Computed values

| formula | symmetry | case | theory | volume [Å³ per atom] | measured |
|---|---|---|---|---|---|
| K2NaScF6 | P4/mmm | P4/mmm order with 67% unlike pairs | DFT-PBE | 16.1 | K2NaScF6 (Fm-3m): volume 15.20 Å³/atom (diffraction) |
| PtTe | R-3m | -1.2% biaxial strain in the (10-10) plane | rev-vdW-DF2 | 22.9 | unstrained PtTe (R-3m): volume 22.65 Å³/atom (diffraction) |